PtMg$_{2}$O$_{4}$ (Imma) by r²SCAN → ρ$_{calc}$ 6.60 g/cc, energy relative to the most stable decomposition products 11 meV atom⁻¹, E$_{coh}$ per atom 4.92 eV/atom
PdHoGe (Imm2), (031) face by r²SCAN → surface formation energy 1.23 J/m2
AgLi$_{3}$Te$_{2}$ (Cmcm), H interstitial defect (H$_{i}$) by r2SCAN, against HSE06's band edges → position of the defect's donor level below E$_{CBM}$ 1.46 eV, acceptor level position above E$_{v}$ 1.05 eV, deepest defect level measured from the nearest band edge 1.05 eV
rhombohedral BiI3 (R-3) by r²SCAN → ion-clamped dielectric constant (r²SCAN) 6.24; vs experiment: electronic permittivity = 7.1 (in the basal plane)